Sr (Im-3m), (001) surface, 7.0 Å film | r2SCAN meta-GGA | theoretical energy gap 0.0 eV; vs experiment: bulk Sr (Fm-3m): band gap 0 eV (a metal, no gap)
matlockite-type BaFCl (P4/nmm), (100) surface, 8.7 Å film | r2SCAN meta-GGA | average nearest-neighbor distance 2.751 Å | distance between the top and bottom atomic planes of the slab 6.655 Å | smallest interatomic separation 2.527 Å
HfSi, (001) film, around 8 Å in thickness | DFT (PBE) | work function Φ 4.0 eV
trigonal ordered Ta₀.₅Nb₀.₅C (#164), Mo dopant on a Nb site (Mo_{Nb}), substitution level 1/8 | DFT (PBE) | density of states within about 0.4 eV of the Fermi energy 0.421 states/eV per atom
AlGaN2 (P3m1), neutral Al-on-Ga antisite (site 2 of 2), 32-atom cell | PBE0@PBE | theoretical widest band gap in the vicinity of the Fermi level 4.947 eV | theoretical energy separation between the highest filled and lowest empty states 4.947 eV
Mg3ZnO4 (Pm-3m) | SevenNet-0 (machine-learned potential) | volume 10 A^3/atom
cubic AgNaO (#216) | SevenNet-l3i5 (machine-learned potential) | E_f -0.5 eV/atom
orthorhombic NbHf₂N₃ (#71), (001) facet, 14.2-Å-thick slab | DFT (PBEsol) | density of states within about 0.2 eV of the Fermi energy 0.441 states/eV per atom